PET-MAD-S 1.6 (machine-learned potential) run on In5N2Sb3 [Cm] finished: Voigt–Reuss–Hill shear modulus = 25.81 GPa, Young's modulus (Voigt–Reuss–Hill average) = 68.18 GPa, νH = 0.321, polycrystalline P-wave velocity = 3.932 km/s, S-wave velocity of the polycrystalline material = 2.020 km/s, θD from the mean sound velocity = 229.1 K
EAM (force field) run on Ni3Fe [Pmmm] finished: Voigt–Reuss–Hill shear modulus = 121.2 GPa, Young's modulus (Voigt–Reuss–Hill average) = 312.9 GPa, energy difference ΔE with respect to the Pm-3m phase = 66.59 meV atom⁻¹, νH = 0.290, polycrystalline P-wave velocity = 6.696 km/s, S-wave velocity of the polycrystalline material = 3.640 km/s
SevenNet-l3i5 (machine-learned potential) run on Pd2NiIn4 [R-3m] finished: Voigt–Reuss–Hill shear modulus = 12.87 GPa, Young's modulus (Voigt–Reuss–Hill average) = 36.70 GPa, C11 = 89.50 GPa, C12 = 79.40 GPa, C13 = 74.33 GPa, C33 = 111.9 GPa
MACE-MPA-0 (machine-learned potential) run on orthorhombic zirconium(IV) nitride finished: Voigt–Reuss–Hill shear modulus = 79.82 GPa, Young's modulus (Voigt–Reuss–Hill average) = 209.2 GPa, νH = 0.310, polycrystalline P-wave velocity = 6.862 km/s, S-wave velocity of the polycrystalline material = 3.597 km/s, θD from the mean sound velocity = 513.7 K [experimental value: Zr3N4 (Pnma): Young's modulus 171.5 GPa (film, mean of five paired hardness and modulus readings)]
SevenNet-l3i5 (machine-learned potential) run on Ca5O4Se [C2/m] finished: Voigt–Reuss–Hill shear modulus = 39.78 GPa, Young's modulus (Voigt–Reuss–Hill average) = 96.76 GPa, νH = 0.216, polycrystalline P-wave velocity = 5.776 km/s, S-wave velocity of the polycrystalline material = 3.476 km/s, θD from the mean sound velocity = 442.4 K
MACE-MPA-0 (machine-learned potential) run on MgTiP2O8 [C2/m] finished: Voigt–Reuss–Hill shear modulus = 58.69 GPa, Young's modulus (Voigt–Reuss–Hill average) = 139.1 GPa, νH = 0.185, polycrystalline P-wave velocity = 6.934 km/s, S-wave velocity of the polycrystalline material = 4.310 km/s, θD from the mean sound velocity = 627.0 K
MACE-MPA-0 (machine-learned potential) run on BaSrYFeO6 [F-43m] finished: Voigt–Reuss–Hill shear modulus = 51.69 GPa, Young's modulus (Voigt–Reuss–Hill average) = 134.1 GPa, C11 = 186.3 GPa, C12 = 72.16 GPa, C44 = 48.38 GPa, νH = 0.297
DFT-r2SCAN run on ordered InP0.875Sb0.125 [P-4m2], keeping the In8As7Sb lattice finished: Voigt–Reuss–Hill shear modulus = 30.36 GPa, Young's modulus (Voigt–Reuss–Hill average) = 73.13 GPa, C11 = 86.72 GPa, C12 = 10.09 GPa, C13 = 26.84 GPa
PET-OMAD-S (machine-learned potential) run on Ca2Ir2In [Immm] finished: Voigt–Reuss–Hill shear modulus = 36.81 GPa, Young's modulus (Voigt–Reuss–Hill average) = 96.93 GPa, νH = 0.317, polycrystalline P-wave velocity = 3.921 km/s, S-wave velocity of the polycrystalline material = 2.032 km/s, θD from the mean sound velocity = 243.2 K
rVV10 run on HfPtSSe3 [Pm] finished: Voigt–Reuss–Hill shear modulus = 21.58 GPa, Young's modulus (Voigt–Reuss–Hill average) = 54.96 GPa, νH = 0.273
DFT-PBEsol run on ZnB4O7 [Cmcm] finished: Voigt–Reuss–Hill shear modulus = 131.0 GPa, Young's modulus (Voigt–Reuss–Hill average) = 330.3 GPa, νH = 0.261, polycrystalline P-wave velocity = 10.01 km/s, S-wave velocity of the polycrystalline material = 5.699 km/s
PET-MAD-S 1.6+D3(BJ) (machine-learned potential) run on MgBePbGeAs4 [C2] finished: Voigt–Reuss–Hill shear modulus = 30.69 GPa, Young's modulus (Voigt–Reuss–Hill average) = 78.49 GPa, νH = 0.279, polycrystalline P-wave velocity = 4.322 km/s, S-wave velocity of the polycrystalline material = 2.394 km/s, θD from the mean sound velocity = 276.2 K
PET-OMat-S (machine-learned potential) run on TiFe2CoNi [P4mm] finished: Voigt–Reuss–Hill shear modulus = 45.20 GPa, Young's modulus (Voigt–Reuss–Hill average) = 123.0 GPa, C11 = 176.8 GPa, C12 = 157.6 GPa, C13 = 122.3 GPa, C33 = 171.5 GPa
PET-OMAD-S (machine-learned potential) run on NbPt5Cu2 [I4/mmm] finished: Voigt–Reuss–Hill shear modulus = 89.72 GPa, Young's modulus (Voigt–Reuss–Hill average) = 237.2 GPa, C11 = 326.7 GPa, C12 = 165.4 GPa, C13 = 185.2 GPa, C33 = 273.2 GPa
Stillinger-Weber (force field) run on Zn7S2Te5 [R3m] finished: Voigt–Reuss–Hill shear modulus = 30.26 GPa, Young's modulus (Voigt–Reuss–Hill average) = 80.44 GPa, C11 = 137.0 GPa, C12 = 67.32 GPa, C13 = 49.52 GPa, C33 = 108.4 GPa
DFT (LDA) run on BaTaNO2 [P4/mmm] finished: Voigt–Reuss–Hill shear modulus = 140.5 GPa, Young's modulus (Voigt–Reuss–Hill average) = 346.6 GPa, C11 = 414.8 GPa, C12 = 116.2 GPa, C13 = 105.2 GPa, C33 = 466.3 GPa
DFT (LDA) run on CdNbF6 [Fm-3m] finished: Voigt–Reuss–Hill shear modulus = 24.15 GPa, Young's modulus (Voigt–Reuss–Hill average) = 66.96 GPa, C11 = 229.5 GPa, C12 = 32.88 GPa, C44 = 4.03 GPa, νH = 0.387
MACE-MPA-0 (machine-learned potential) run on Ca3MgTe4O16 [C2] finished: Voigt–Reuss–Hill shear modulus = 44.23 GPa, Young's modulus (Voigt–Reuss–Hill average) = 115.8 GPa, νH = 0.309, polycrystalline P-wave velocity = 5.772 km/s, S-wave velocity of the polycrystalline material = 3.034 km/s, θD from the mean sound velocity = 428.3 K
PET-OMat-S (machine-learned potential) run on Co6BSn2 [P-62m] finished: Voigt–Reuss–Hill shear modulus = 40.23 GPa, Young's modulus (Voigt–Reuss–Hill average) = 110.4 GPa, C11 = 192.1 GPa, C12 = 144.0 GPa, C13 = 105.8 GPa, C33 = 201.2 GPa
rev-vdW-DF2 run on La2CI2 [P-3m1] finished: Voigt–Reuss–Hill shear modulus = 15.86 GPa, Young's modulus (Voigt–Reuss–Hill average) = 40.62 GPa, C11 = 78.04 GPa, C12 = 28.61 GPa, C13 = 11.58 GPa
PET-MAD-S 1.6+D3(BJ) (machine-learned potential) run on In3Al2N2As3 [Imm2] finished: Voigt–Reuss–Hill shear modulus = 39.92 GPa, Young's modulus (Voigt–Reuss–Hill average) = 104.4 GPa, νH = 0.308, empirical Vickers hardness estimate = 6.028 GPa, polycrystalline P-wave velocity = 5.157 km/s, S-wave velocity of the polycrystalline material = 2.718 km/s
DFT-r2SCAN run on ordered In0.2Al0.8P0.8Sb0.2 [Imm2], keeping the InAl4P4As lattice finished: Voigt–Reuss–Hill shear modulus = 41.77 GPa, Young's modulus (Voigt–Reuss–Hill average) = 109.4 GPa, νH = 0.309, polycrystalline P-wave velocity = 6.527 km/s, S-wave velocity of the polycrystalline material = 3.429 km/s
PET-OMAD-S (machine-learned potential) run on Ga2Al4AsBi5 [P3m1] finished: Voigt–Reuss–Hill shear modulus = 21.07 GPa, Young's modulus (Voigt–Reuss–Hill average) = 54.47 GPa, C11 = 74.04 GPa, C12 = 28.96 GPa, C13 = 25.86 GPa, C33 = 84.10 GPa
MACE-MPA-0 (machine-learned potential) run on Y2Ni3MnGe4 [P-4m2] finished: Voigt–Reuss–Hill shear modulus = 42.89 GPa, Young's modulus (Voigt–Reuss–Hill average) = 112.2 GPa, C11 = 148.3 GPa, C12 = 61.18 GPa, C13 = 79.44 GPa, C33 = 138.6 GPa
SevenNet-0 (machine-learned potential) run on Ni4AgSn [C2/m] finished: Voigt–Reuss–Hill shear modulus = 32.41 GPa, Young's modulus (Voigt–Reuss–Hill average) = 90.14 GPa, νH = 0.391, polycrystalline P-wave velocity = 4.378 km/s, S-wave velocity of the polycrystalline material = 1.856 km/s, θD from the mean sound velocity = 261.9 K
PET-OMat-S (machine-learned potential) run on Ti2Pb3 [Fdd2] finished: Voigt–Reuss–Hill shear modulus = 20.77 GPa, Young's modulus (Voigt–Reuss–Hill average) = 56.20 GPa, νH = 0.353, polycrystalline P-wave velocity = 3.041 km/s, S-wave velocity of the polycrystalline material = 1.450 km/s, θD from the mean sound velocity = 168.1 K
DFT-r2SCAN run on Cu2HgGeSeS2Te [Cm], on the lattice of Cu2HgSiSeS2Te finished: Voigt–Reuss–Hill shear modulus = 22.98 GPa, Young's modulus (Voigt–Reuss–Hill average) = 62.34 GPa, νH = 0.356, polycrystalline P-wave velocity = 4.051 km/s, S-wave velocity of the polycrystalline material = 1.913 km/s
SevenNet-l3i5+D3(BJ) (machine-learned potential) run on Al3BAs4 [Cm], keeping the Ga3BAs4 lattice finished: Voigt–Reuss–Hill shear modulus = 33.82 GPa, Young's modulus (Voigt–Reuss–Hill average) = 87.34 GPa, νH = 0.291, polycrystalline P-wave velocity = 5.296 km/s, S-wave velocity of the polycrystalline material = 2.873 km/s, θD from the mean sound velocity = 352.6 K
SevenNet-l3i5 (machine-learned potential) run on MnNi4Ge6 [I-42m] finished: Voigt–Reuss–Hill shear modulus = 28.50 GPa, Young's modulus (Voigt–Reuss–Hill average) = 78.66 GPa, C11 = 149.5 GPa, C12 = 82.34 GPa, C13 = 87.87 GPa, C33 = 169.5 GPa
vdW-DF3-opt2 run on Hg2CdSeTe2 [P3m1] finished: Voigt–Reuss–Hill shear modulus = 11.88 GPa, Young's modulus (Voigt–Reuss–Hill average) = 32.50 GPa, C11 = 60.88 GPa, C12 = 33.27 GPa, C13 = 28.57 GPa, C33 = 64.36 GPa
DFT-PBEsol run on Mn4Co3Ni [I4/mmm] finished: Voigt–Reuss–Hill shear modulus = 106.7 GPa, Young's modulus (Voigt–Reuss–Hill average) = 272.7 GPa, C11 = 361.8 GPa, C12 = 104.1 GPa, C13 = 150.9 GPa, C33 = 311.6 GPa
PET-OMat-S (machine-learned potential) run on PdNi2Zn [P4/mmm], keeping the PdNi2Al lattice finished: Voigt–Reuss–Hill shear modulus = 51.35 GPa, Young's modulus (Voigt–Reuss–Hill average) = 139.9 GPa, C11 = 200.3 GPa, C12 = 170.9 GPa, C13 = 144.7 GPa, C33 = 206.0 GPa